With HSE06 with spin-orbit coupling, we obtain for NaBaP3O9 (P212121) (on the r2SCAN structure) a calculated electronic band gap of 7.45 eV.
With r2SCAN+D4, we obtain for HgCl (I4/mmm) (remark: the highest of several in any direction) a LO phonon frequency at Γ of 279 cm⁻¹.
Experiment gives ZnSe (F-43m) a zone-centre LO phonon of 250 cm⁻¹ (300 K, Raman). With r2SCAN0, we obtain for zinc-blende ZnSe (F-43m) a highest Γ phonon frequency (with NAC) of 257 cm⁻¹ and a LO phonon frequency at Γ of 257 cm⁻¹.
As measured, TeCl4 (C2/c) has a volume of 29.59 Å³/atom (173 K, diffraction). Calculations on tellurium tetrachloride (TeCl<sub>4</sub>) (#15) with rev-vdW-DF2 yield a cell volume per atom of 29.6 Å³/atom.
Calculations on chromium(II) chloride (CrCl<sub>2</sub>) (#58) with DFT (r2SCAN) (remark: in its own antiferromagnetic order) yield a net magnetization of 0.00 μ_B/atom.
With revPBE+D3, we obtain for half-Heusler yttrium platinum antimonide a ΔE<sub>f</sub> of -1.18 eV atom⁻¹.
Experiment gives ZrS2 (P-3m1) a highest zone-centre phonon of 335 cm⁻¹ (Raman at room temperature). With r2SCAN0, we obtain for 1T-ZrS2 (P-3m1) (remark: without LO-TO splitting) a maximum zone-center phonon frequency (no LO-TO splitting) of 344 cm⁻¹.
Calculations on B2 TiCo (#221) with revPBE+D3 yield a cell volume per atom of 12.6 Å³/atom.